{"compound": "In4As2NP", "space_group": "Cm", "system": "at 2 GPa", "method": "DFT-r2SCAN", "V/N [A^3/atom]": 23.5}
{"compound": "Ti₂InN", "space_group": "No. 160", "method": "OFR2", "V/N [A^3/atom]": 14.1}
{"compound": "ThCr2Si2-type GdIr₂Si₂", "system": "-1% isotropic strain within the (001) plane", "method": "PET-OMat-S (machine-learned potential)", "V/N [A^3/atom]": 16.6}
{"compound": "AgSeO₄", "space_group": "No. 2", "method": "DFT-r2SCAN", "lowest q = 0 optical phonon frequency ν_opt (minus sign if imaginary) [cm⁻¹]": 59.79}
{"compound": "Cu2ZnSnS4", "space_group": "I-42m", "system": "-1.5% uniaxial strain along [100]", "measured": "unstrained Cu2ZnSnS4 (I-4): highest zone-centre phonon = 352 cm⁻¹ (single crystal, polarised Raman scattering)", "method": "DFT-r2SCAN", "remark": "without LO-TO splitting", "maximum zone-center phonon frequency (no LO-TO splitting) [cm⁻¹]": 351}
{"compound": "CsRb₂MnO₄", "space_group": "No. 82", "method": "DFT-PBEsol", "V/N [A^3/atom]": 22.8}
{"compound": "Mo3TaSe6Te2", "space_group": "P2/m", "method": "rev-vdW-DF2", "density of electronic states g(E) within roughly 0.4 eV on either side of the Fermi level [states/eV per atom]": 0.550}
{"compound": "ordered Mg₀.₅Cd₀.₅S₀.₅Se₀.₅", "space_group": "No. 123", "method": "DFT-PBEsol", "lowest q = 0 optical phonon frequency ν_opt (minus sign if imaginary) [cm⁻¹]": 62.68}
{"compound": "LaAuO", "space_group": "No. 129", "method": "mBEEF", "electron band mass [m_e]": 0.26}
{"compound": "Ca₂CN₂F₂", "space_group": "No. 164", "method": "PET-MAD-S 1.6 (machine-learned potential)", "lowest q = 0 optical phonon frequency ν_opt (minus sign if imaginary) [cm⁻¹]": 104.7}
{"compound": "HfSnS2Te2", "space_group": "P3m1", "method": "rVV10", "remark": "without LO-TO splitting", "maximum zone-center phonon frequency (no LO-TO splitting) [cm⁻¹]": 281}
{"compound": "Al₂Ga₄PAs₅", "space_group": "No. 25", "method": "GFN1-xTB (tight binding)", "polycrystalline shear wave velocity [km s⁻¹]": 2.574, "Θ_D (elastic) [K]": 300.5}